Calculated properties

orthorhombic tridymite (SiO2) (C2221), +0.8% uniaxial strain along [100] / PBEsol (remark: without LO-TO splitting) / top zone-centre optical mode: 1234 cm-1; vs observed: unstrained SiO2 (P42/mnm): highest zone-centre phonon = 966.2 cm⁻¹ (Raman)
RbF2 (I4/mmm), +3% uniaxial strain along [100] / PBEsol (remark: without LO-TO splitting) / top zone-centre optical mode: 425 cm-1
La3YLu2Se3S3 (Cm) / PET-OMAD-S (machine-learned potential) (remark: without LO-TO splitting) / top zone-centre optical mode: 277 cm-1
tetragonal NbTe₂Ti₂ (I4/mmm, no. 139), lattice parameters set to Hf₂NbTe₂ values / rVV10 (remark: without LO-TO splitting) / top zone-centre optical mode: 236 cm-1